DFT results

Within HSE06+D3, Xe in Im-3m (remark: doubtful) is found to have a hole eff. mass (directional harmonic avg.) of 2.070 mₑ. C18H4F4N4S4 in P-1 (at 2 GPa) was studied in HSE06+D3, where its lattice constant a equals 4.168 angstrom, its length of lattice vector b equals 6.341 angstrom, its lattice parameter c equals 14.84 angstrom, its density ρ equals 2.108 g/cm³, its nearest-neighbor distance averaged over all atoms equals 1.316 angstrom and its minimum first-shell distance around H equals 1.078 angstrom. In experiments on C18H4F4N4S4 (P-1), a = 3.855, b = 6.64, c = 16.61 Å (single crystal, single-crystal X-ray diffraction, on the paper's own axes). Within rigid-ion Morse (force field), monoclinic CaGe2O5 is found to have a V/N of 11.8 Å³/atom. In experiments on CaGe2O5 (P1), the volume is 11.28 Å³/atom (diffraction). tetragonal SrTiO3 in I4/mcm (-3% biaxial strain in the (001) plane) was studied in DFT-LDA, where its energy relative to the unstrained structure equals 24.27 meV/atom and its mean in-plane stress σ∥ (positive = tensile) equals -11.55 GPa. Within HSE, Pd6SbTa in P4/mmm (remark: without LO-TO splitting) is found to have a highest phonon wavenumber at q = 0 (without LO–TO splitting) of 212 cm⁻¹. Within HSE, Li3SbTe4 in Cmmm (remark: doubtful: it includes the strain energy of another functional's geometry) is found to have a formation enthalpy of -0.55 eV/atom. mu-Nb7Ni6 (external pressure of 5 GPa) was studied in GGA-PBEsol, where its electronic density of states near the Fermi level (within about 0.4 eV) equals 0.985 states/eV per atom. Within r²SCAN+D3(BJ), Al4BrClI2S4 in P1 (remark: doubtful) is found to have an average electron effective mass of 0.55 mₑ. Within SevenNet-l3i5 (machine-learned potential), Ag2GeS3 in Imm2 is found to have a V/N of 23.1 Å³/atom. When Ag2GeS3 (Cmc21) is measured, the volume is 22.06 Å³/atom (diffraction). Within r²SCAN, C3HfTa2V in R3m (under biaxial strain of -2% in the (0001) plane) is found to have an electronic density of states near the Fermi level (within about 0.2 eV) of 0.650 states/eV per atom, an energy relative to the unstrained structure of 14.90 meV/atom and a mean in-plane stress σ∥ (positive = tensile) of -10.41 GPa. Within PET-MAD-S 1.6 (machine-learned potential), AsCuGa2Se2 in I-4m2 is found to have a formation enthalpy of -0.52 eV/atom. Ba6BiInSb in P-6 was studied in r²SCAN+D3(BJ), where its theoretical band gap equals 0.00 eV.